Simulation summary

CdSn4Se5 (space group I4/m)
functional: PET-MAD-S 1.6 (machine-learned potential)
remark: without LO-TO splitting
maximum zone-center phonon frequency (no LO-TO splitting): 142 cm-1

gamma-indium monoselenide, +4.5% shear deformation between [1-100] and [0001]
functional: PBEsol+D3
remark: without LO-TO splitting
maximum zone-center phonon frequency (no LO-TO splitting): 235 cm-1
expt.: unstrained InSe (gamma (layered), R3m): highest zone-centre phonon 227 cm⁻¹ (Raman)

CsKRb2Mg4P4 (space group I4mm), +2% biaxial strain in the (100) plane
functional: r2SCAN meta-GGA
remark: without LO-TO splitting
maximum zone-center phonon frequency (no LO-TO splitting): 335 cm-1

ZrAgGa2 (space group P4/mmm)
functional: MACE-MPA-0 (machine-learned potential)
remark: without LO-TO splitting
maximum zone-center phonon frequency (no LO-TO splitting): 180 cm-1

In2Al2P3As (space group P-4m2)
functional: PET-MAD-S 1.6 (machine-learned potential)
remark: without LO-TO splitting
maximum zone-center phonon frequency (no LO-TO splitting): 422 cm-1

Li2ThBr6 (space group P-31m)
functional: r2SCAN+D3(BJ)
remark: without LO-TO splitting
maximum zone-center phonon frequency (no LO-TO splitting): 249 cm-1

Rb2CaMgF6 (space group Fm-3m), pressure: 3 GPa
functional: HSE06 hybrid DFT
remark: without LO-TO splitting
maximum zone-center phonon frequency (no LO-TO splitting): 499 cm-1

chalcopyrite ZnSnN2 (space group I-42d), +0.5% biaxial strain in the (001) plane
functional: DFT (PBEsol)
remark: without LO-TO splitting
maximum zone-center phonon frequency (no LO-TO splitting): 636 cm-1

TiZrW2Si2 (space group I4mm)
functional: DFT (PBEsol)
remark: without LO-TO splitting
maximum zone-center phonon frequency (no LO-TO splitting): 396 cm-1

Pd2PtCu (space group P4/mmm), with the lattice vectors of Pd2PtAu
functional: r2SCAN meta-GGA
remark: without LO-TO splitting
maximum zone-center phonon frequency (no LO-TO splitting): 168 cm-1

Pt2CuGa (space group I4/mmm)
functional: PET-OMAD-S (machine-learned potential)
remark: without LO-TO splitting
maximum zone-center phonon frequency (no LO-TO splitting): 209 cm-1

Ge5C3 (space group R3m)
functional: HSE06 hybrid DFT
remark: without LO-TO splitting
maximum zone-center phonon frequency (no LO-TO splitting): 755 cm-1

ω-iron
functional: HSE06 hybrid DFT
remark: without LO-TO splitting
maximum zone-center phonon frequency (no LO-TO splitting): 244 cm-1

Hf4Si3Ge (space group Pm), with the lattice vectors of Pt4Si3Ge
functional: SevenNet-0 (machine-learned potential)
remark: without LO-TO splitting
maximum zone-center phonon frequency (no LO-TO splitting): 463 cm-1

Sr2SbH (space group P4/nmm)
functional: PET-MAD-S 1.6 (machine-learned potential)
remark: without LO-TO splitting
maximum zone-center phonon frequency (no LO-TO splitting): 945 cm-1

ZrO2 (zirconia) (space group R-3m)
functional: rVV10
remark: without LO-TO splitting
maximum zone-center phonon frequency (no LO-TO splitting): 543 cm-1
expt.: ZrO2 (monoclinic, P21/c): highest zone-centre phonon 757 cm⁻¹ (highest Raman-active mode, Raman spectroscopy)